Calculated properties

crystal & space group & functional & volume [Å³ per atom] & lab value \\
\hline
CsCl-type cesium auride & - & r2SCANh & 39 & volume 38.71 Å³/atom (diffraction) \\
Ra2CaMoO6 & Fm-3m & r2SCAN & 15 & - \\
InTcNbSc & #216 & r2SCAN & 18 & - \\
Ni$_3$GeO$_5$ & #4 & r2SCAN+U & 11 & - \\